Q: What does DFT-PBE give for the point defect Cl_O in zircon-type lanthanum phosphate (1/24 substitution)?
A: The a is 7.408 Å, the lattice constant c is 6.388 Å, the mean distance between the dopant and the closest atom is 2.536 Å and the atomic volume change ΔΩ/Ω0 is 3.483 %.

Q: What does DFT-PBE give for monoclinic CoPdSi2 [P2_1]?
A: The a is 4.640 Å, the unit-cell parameter b is 4.665 Å, the lattice constant c is 4.658 Å, the volumetric mass density is 7.300 g/cm3, the average nearest-neighbour interatomic distance is 2.401 Å and the conventional unit-cell parameter β is 91.88 °.

Task: estimate the DFT-PBEsol result for Sc substituting for Zr (site 2 of 2) in HfZr3C4 [P4/mmm] (1 in 12).
Answer: a 3.289 Å, lattice constant c 9.305 Å, mean distance between the dopant and its 6 nearest neighbours 2.334 Å and atomic volume change ΔΩ/Ω0 -0.200 %

Task: estimate the DFT-PBE result for rock-salt silver bromide [Fm-3m].
Answer: a 5.842 Å, volumetric mass density 6.255 g/cm3, average nearest-neighbour interatomic distance 2.921 Å and minimum interatomic distance 2.921 Å
When it is measured, a = 5.78 Å (cubic) and the density is 6.5 g/cm³ (bromyrite, calculated from X-ray cell).

Q: What does DFT (r2SCAN) give for the point defect Al_Si in orthorhombic Ti2Pt2GeSi [Pmn2_1] (1/4 substitution)?
A: The a is 3.847 Å, the unit-cell parameter b is 6.396 Å, the lattice constant c is 7.462 Å, the mean distance between the dopant and its 9 nearest neighbours is 2.627 Å and the atomic volume change ΔΩ/Ω0 is 0.687 %.

Q: What does DFT-PBE give for YInN2 [P4/nmm]?
A: The a is 3.443 Å and the lattice constant c is 9.417 Å.

Q: What does DFT (r2SCAN) give for the point defect P_Se (next to 1 Mo and 2 W) in a sheet of WMoS2Se2 (1/12 substitution)?
A: The a is 3.251 Å, the unit-cell parameter b is 5.631 Å, the geometric thickness (center to center of the outermost atoms) is 3.280 Å, the mean distance between the dopant and its 3 nearest neighbours is 2.430 Å and the ΔA_atom/A_atom is 0.105 %.

Q: What does PBE+D3(BJ) give for the point defect Ta_Mo (site 2 of 2) in hexagonal WMo3Se8 [P-6m2] (1/9 substitution)?
A: The a is 3.291 Å, the lattice constant c is 25.30 Å, the mean distance between the dopant and its 6 nearest neighbours is 2.562 Å and the atomic volume change ΔΩ/Ω0 is 0.333 %.

Task: estimate the DFT-PBEsol result for the point defect Mn_Zn (site 1 of 2) in trigonal CdZnS2 [P3m1] (1/8 substitution).
Answer: a 3.949 Å, lattice constant c 13.07 Å, mean distance between the dopant and its 4 nearest neighbours 2.394 Å and atomic volume change ΔΩ/Ω0 0.427 %

Task: estimate the DFT-PBE result for the point defect S_N (site 1 of 4) in alpha-silicon nitride (1/16 substitution).
Answer: a 8.011 Å, lattice constant c 5.743 Å, mean distance between the dopant and its 3 nearest neighbours 2.099 Å and atomic volume change ΔΩ/Ω0 5.002 %

Task: estimate the DFT-PBEsol result for monoclinic Zn5S3Se2 [Cm].
Answer: a 6.688 Å, unit-cell parameter b 3.862 Å and lattice constant c 15.97 Å

Task: estimate the DFT-PBE result for WMoSi4 [P-1].
Answer: a 3.224 Å, unit-cell parameter b 4.547 Å, lattice constant c 6.439 Å, volumetric mass density 7.961 g/cm3, average nearest-neighbour interatomic distance 2.608 Å and average distance from Mo to its 10 nearest neighbors 2.625 Å

Task: estimate the DFT-PBE result for S substituting for N (site 2 of 2) in beta-Ge3N4 [P63/m] (1 in 16).
Answer: a 8.308 Å, lattice constant c 3.198 Å, mean distance between the dopant and its 3 nearest neighbours 2.327 Å and atomic volume change ΔΩ/Ω0 4.746 %

Task: estimate the DFT-PBE result for orthorhombic MoTi3S8 [Cmmm].
Answer: a 8.315 Å, unit-cell parameter b 8.393 Å, lattice constant c 6.696 Å, volumetric mass density 3.525 g/cm3, average nearest-neighbour interatomic distance 2.369 Å and average distance from Mo to its 6 nearest neighbors 2.405 Å

Q: What does DFT-PBE give for the point defect Mn_Mo in hexagonal NiMoP2 [P6_3/mmc] (1/8 substitution)?
A: The a is 3.346 Å, the lattice constant c is 11.12 Å, the mean distance between the dopant and its 8 nearest neighbours is 2.489 Å and the atomic volume change ΔΩ/Ω0 is -0.568 %.

Q: What does DFT-PBEsol give for tetragonal AlB2N3 [I-4m2]?
A: The a is 2.707 Å, the lattice constant c is 11.91 Å, the volumetric mass density is 3.447 g/cm3, the average nearest-neighbour interatomic distance is 1.645 Å and the minimum interatomic distance is 1.607 Å.

Task: estimate the DFT-PBE result for Pd substituting for Co in YCoGa5 [P4/mmm] (1 in 4).
Answer: a 4.270 Å, lattice constant c 6.847 Å, mean distance between the dopant and its 8 nearest neighbours 2.583 Å and atomic volume change ΔΩ/Ω0 2.188 %

Q: What does DFT-PBE give for the point defect Ga_Si (site 2 of 2) in rhombohedral MgZnSi2O6 [R3] (x_Ga = 12.5%)?
A: The a is 4.836 Å, the lattice constant c is 13.85 Å, the mean distance between the dopant and its 6 nearest neighbours is 1.989 Å and the atomic volume change ΔΩ/Ω0 is 1.661 %.

Task: estimate the DFT-PBE result for the point defect Bi_S (next to 3 Cd and 1 Mg) in rhombohedral MgCdS2 [R3m] (1/14 substitution).
Answer: a 4.132 Å, lattice constant c 20.53 Å, mean distance between the dopant and its 4 nearest neighbours 2.826 Å and atomic volume change ΔΩ/Ω0 3.128 %

Q: What does DFT-PBEsol give for the point defect Co_Ni in orthorhombic FeNiB2 [Amm2] (1/6 substitution)?
A: The a is 3.002 Å, the unit-cell parameter b is 2.840 Å, the lattice constant c is 7.250 Å, the mean distance between the dopant and its 7 nearest neighbours is 2.087 Å and the atomic volume change ΔΩ/Ω0 is -0.443 %.

Q: What does DFT-PBEsol give for the point defect Ge_As in tetragonal Al2PAs [P-4m2] (1/8 substitution)?
A: The a is 3.941 Å, the lattice constant c is 5.594 Å, the mean distance between the dopant and its 4 nearest neighbours is 2.436 Å and the atomic volume change ΔΩ/Ω0 is 0.283 %.

Q: What does DFT-PBE give for In2GaAlN4 [P3m1]?
A: The a is 3.367 Å and the lattice constant c is 11.03 Å.

Q: What does DFT-PBE give for NaSr2LaTi4O12 [P-42m]?
A: The a is 5.515 Å and the lattice constant c is 7.883 Å.

Task: estimate the DFT-PBE result for rhombohedral lead titanate [R3m].
Answer: a 5.640 Å, lattice constant c 7.049 Å, volumetric mass density 7.775 g/cm3, average nearest-neighbour interatomic distance 1.991 Å and average distance from Pb to its 12 nearest neighbors 2.861 Å
Experimentally, PbTiO3 (macedonite, tetragonal perovskite, P4mm) has a density of 7.82 g/cm³.

Task: estimate the DFT-PBEsol result for TlScS2 [P63/mmc] (under +1% of biaxial strain in the (0001) plane).
Answer: a 3.766 Å and lattice constant c 14.64 Å
Experimentally, unstrained TlScS2 (P63/mmc) has a = 3.761, c = 14.942 Å (powder).

Task: estimate the DFT-PBEsol result for As substituting for Sn (next to 2 Ge, 1 Si and 1 Sn) in Sn2Ge3Si3 [Cm] (12.5% As).
Answer: a 13.44 Å, unit-cell parameter b 4.069 Å, lattice constant c 7.138 Å, mean distance between the dopant and its 4 nearest neighbours 2.563 Å and atomic volume change ΔΩ/Ω0 -0.728 %

Task: estimate the DFT-PBEsol result for monoclinic Ti2CoPtSi2 [P2_1/m].
Answer: a 6.186 Å, unit-cell parameter b 3.713 Å, lattice constant c 7.091 Å, volumetric mass density 8.280 g/cm3, average nearest-neighbour interatomic distance 2.385 Å and conventional unit-cell parameter β 90.85 °

Task: estimate the DFT-PBEsol result for orthorhombic InAlAsP [Pmm2].
Answer: a 4.067 Å, unit-cell parameter b 4.094 Å and lattice constant c 5.770 Å

Task: estimate the DFT (r2SCAN) result for the point defect Mo_Ti in tetragonal ZrTi2N3 [I4/mmm] (1/10 substitution).
Answer: a 3.101 Å, lattice constant c 13.13 Å, mean distance between the dopant and its 6 nearest neighbours 2.251 Å and atomic volume change ΔΩ/Ω0 0.272 %

Q: What does DFT-PBE give for the point defect Bi_Te in rhombohedral germanium telluride (1/16 substitution)?
A: The a is 4.214 Å, the lattice constant c is 10.88 Å, the mean distance between the dopant and its 3 nearest neighbours is 2.890 Å and the atomic volume change ΔΩ/Ω0 is -0.510 %.

Task: estimate the DFT-PBE result for B27 titanium monosilicide.
Answer: a 6.534 Å, unit-cell parameter b 3.646 Å, lattice constant c 5.006 Å, volumetric mass density 4.229 g/cm3, average nearest-neighbour interatomic distance 2.486 Å and minimum interatomic distance 2.406 Å
As measured, TiSi (Pnma) has a = 6.55, b = 3.64, c = 4.99 Å (published cell of synthetic TiSi, on the paper's own axes) and a density of 4.21 g/cm³ (X-ray).

Q: What does DFT-PBEsol give for the point defect Ni_Cr (site 1 of 2) in rhombohedral ZrTi2Cr2N5 [R3m] (1/8 substitution)?
A: The a is 3.022 Å, the lattice constant c is 36.00 Å, the mean distance between the dopant and its 6 nearest neighbours is 2.126 Å and the atomic volume change ΔΩ/Ω0 is 0.213 %.